Calculated properties

We ran PBEsol+DMFT on Co2Si in Fm-3m (-2% biaxial strain in the (001) plane) and found that its largest lasting moment of a d shell in the paramagnet is 0.262 μB, its largest instantaneous moment of a d shell is 1.381 μB and its mass enhancement of the quasiparticles is 1.538.
We ran PET-OMat-S (machine-learned potential) on In4GaAs5 in Imm2 and found that its volume is 28.4 Å³ per atom.
We ran DFT (PBEsol) on CaIn$_2$PbCl$_6$ in R3 and found that its bulk modulus is 21 GPa.
When MgHgZnCdTe$_4$ in Cm ((010) biaxial strain, ε = -3%) is calculated with r2SCAN+D4+SOC, the energy relative to the unstrained cell is 11.77 meV/atom and the mean in-plane stress, positive in tension is -1.825 GPa.
When Mg4ZnSe5 in R-3m is calculated with DFT (PBEsol), the lowest optical phonon at the zone centre (negative if imaginary) is 46.69 cm⁻¹, the mean electronic relative permittivity is 7.625 and the long-wavelength refractive index (mean over directions) is 2.761.
We ran DFT (PBEsol) on La2ZnNiSb2 in P-6m2 and found that its theoretical band gap is 0.00 eV.
Experimentally, unstrained LuCuSi (P63/mmc) has a volume of 17.33 Å³/atom (diffraction). We ran PET-OMat-S (machine-learned potential) on LuCuSi in P63mc (+2% biaxial strain in the (0001) plane) and found that its volume is 17.5 Å³ per atom.
We ran DFT (r2SCAN) on CdAc$_2$O$_4$ in I4/mmm (lattice fixed to that of MgAc$_2$O$_4$) and found that its theoretical band gap is 0.00 eV.
We ran DFT (r2SCAN) on Ru$_2$Ir$_2$Co in Immm and found that its density is 16.09 g/cm³, its mean distance to the nearest neighbour is 2.558 Å, its lattice constant a is 2.681 Å, its lattice constant b is 3.744 Å, its lattice constant c is 13.28 Å and its mean distance from the Ir site to its 12 nearest neighbours is 2.691 Å.
When Ba$_8$PdPtP$_2$ in C2/m is calculated with optB88-vdW (remark: doubtful: it includes the strain energy of another functional's geometry), the energy of formation is -0.73 eV per atom.
When Mg$_2$AlGaAs$_2$O$_2$ in Pc is calculated with MACE-MPA-0 (machine-learned potential), the transverse speed of sound in a polycrystal is 2.547 km/s and the elastic Debye temperature is 329.3 K.
When Ti$_2$Pt$_2$PbSi in R3m (lattice fixed to that of Ti$_2$Pt$_2$GeSi) is calculated with GW (G0W0 from r2SCAN), the theoretical band gap is 1.21 eV.
We ran hybrid DFT (HSE06) on InGa$_2$BP$_4$ in Pm and found that its theoretical smallest direct gap is 1.194 eV.
We ran SOGGA on Sr$_2$PdPtSb$_2$ in Pc and found that its volume is 25.9 Å³ per atom.
When Ag$_2$NaAsSe$_4$ in I$\bar{4}$ is calculated with HSEsol, the volume is 26.6 Å³ per atom.
When In$_2$Ga$_3$BN$_6$ in Pmm2 is calculated with hybrid DFT (HSE06), the volume is 11.5 Å³ per atom.